Calculated properties

Q: What does DFT (PBE) give for ZnMnCd2Se4 (Cm, No. 8)?
A: The volume is 27.1 Å³ per atom.

Task: estimate the DFT (PBE) result for cubic Cs3Sb (ε_[110] = -1.2%, uniaxial).
Answer: electron effective mass 0.19 electron masses

Task: estimate the PET-MAD-S 1.6 (machine-learned potential) result for InZn8Y2Na (Pmm2, No. 25).
Answer: shear modulus (Hill average) 27.67 GPa, Young's modulus (Hill average) 72.22 GPa, Poisson's ratio (Hill average) 0.305, longitudinal speed of sound in a polycrystal 3.978 km/s, transverse speed of sound in a polycrystal 2.107 km/s and elastic Debye temperature 264.5 K

Task: estimate the rSCAN result for anti-ThCr2Si2-type Er2BiO2 (I4/mmm) (at 8 GPa).
Answer: magnetic moment 1.16 μB per atom

Task: estimate the rev-vdW-DF2 result for SnCd3Br8 (P-6m2) (on the lattice of SnGe3Br8).
Answer: computed band gap 1.39 eV

Task: estimate the DFT (PBE) result for tetragonal TiPbO3 (P4mm, No. 99) (+1.6% uniaxial deformation along [110], cell otherwise fixed) (remark: doubtful).
Answer: electron effective mass 0.85 electron masses

Task: estimate the PET-OMat-S (machine-learned potential) result for Li2Br3 (R-3c, No. 167) (under 2 GPa pressure).
Answer: volume 22.1 Å³ per atom

Task: estimate the PBE+U result for Ti7VRb3O17 (Cm, No. 8).
Answer: lattice constant a 16.25 Å, lattice constant b 3.867 Å, lattice constant c 12.16 Å and β of the conventional cell 96.10 °

Task: estimate the DFT (PBEsol) result for ScGaIn2N4 (I-4, No. 82).
Answer: computed band gap 1.54 eV

Task: estimate the LDA+U result for La3Tl (Pm-3m).
Answer: volume 29.6 Å³ per atom
In the lab, it shows a volume of 32.39 Å³/atom (diffraction).

Task: estimate the r2SCAN meta-GGA result for Mo4Ta2CN5 (P3m1, No. 156).
Answer: formation energy -0.61 eV per atom

Q: What does HSE06@PBE give for MgO (Fm-3m) (+2.4% biaxial strain in the (111) plane, other dimensions held)?
A: The computed band gap is 5.66 eV.
Measurements on unstrained MgO (Fm-3m) find a band gap of 7.8 eV (direct).